Within r²SCAN, CuNa5N2 (I4/mmm, #139) (+1% uniaxial strain along [001], other dimensions held) is found to have an electronic DOS in a window of about ±0.2 eV centered on the Fermi energy of 0.384 states/eV per atom, an energy difference ΔE with respect to the unstrained lattice of 0.854 meV per atom and a σ_uniaxial (tensile > 0) of 1.133 GPa.
Within LAK, Mn2LuGe2 (I4/mmm, #139) is found to have an electronic DOS in a window of about ±0.2 eV centered on the Fermi energy of 0.513 states/eV per atom, a spin polarization near the Fermi level of -44.96 % and a largest local spin magnetic moment μ_spin of 3.717 μB. Measurements on it find an ordered moment of 2.32 μB (polycrystal, for Mn, 2 K, neutron powder diffraction).
SnGe2C (P3m1, #156) was studied in LDA, where its electronic DOS in a window of about ±0.2 eV centered on the Fermi energy equals 0.328 states/eV per atom.
Within HSE06, Pt5MnSb (P4/mmm, #123) (on the lattice of MnCu5Sb) is found to have an electronic DOS in a window of about ±0.2 eV centered on the Fermi energy of 0.242 states/eV per atom, a spin polarization near the Fermi level of 28.82 % and a largest local spin magnetic moment μ_spin of 4.143 μB.
Within PBEsol, RuAlO3 (Pm-3m, #221) (remark: doubtful) is found to have an electronic DOS in a window of about ±0.2 eV centered on the Fermi energy of 0.718 states/eV per atom.
Within HSE06, Ni3Ag7 (C2/m, #12) is found to have an electronic DOS in a window of about ±0.2 eV centered on the Fermi energy of 0.276 states/eV per atom, a spin polarization near the Fermi level of -22.14 % and a largest local spin magnetic moment μ_spin of 0.931 μB.
Within LDA, W4Al (I4/m, #87) is found to have an electronic DOS in a window of about ±0.2 eV centered on the Fermi energy of 0.495 states/eV per atom.
BaRh3Cu2 (P6/mmm) was studied in PBEsol, where its electronic DOS in a window of about ±0.2 eV centered on the Fermi energy equals 1.246 states/eV per atom, its Hill shear modulus equals 55.13 GPa, its Hill-averaged Young's modulus equals 146.0 GPa, its second-order elastic constant C11 equals 197.2 GPa, its second-order elastic constant C12 equals 107.8 GPa and its second-order elastic constant C13 equals 102.0 GPa.